Computed values

According to RPBE, Nb2CAs MAX phase [P63/mmc] has a c33 of 327 GPa, a c44 of 156 GPa and a c66 of 106 GPa.
At the PBEsol level, cubic CeSn3 [#221] shows a bulk modulus B of 69 GPa. Measurements on CeSn3 (Pm-3m) find a bulk modulus of 54 GPa.
At the r2SCAN+U level, rutile FeF2 [P42/mnm] shows a ΔEf of -2.54 eV/atom. In experiments on it, the formation enthalpy is -712 kJ/mol (298 K, thermochemical tables).
According to HSEsol, orthorhombic iron disilicide [#64] has a Fe spin magnetic moment ms of 0.00 Bohr magnetons.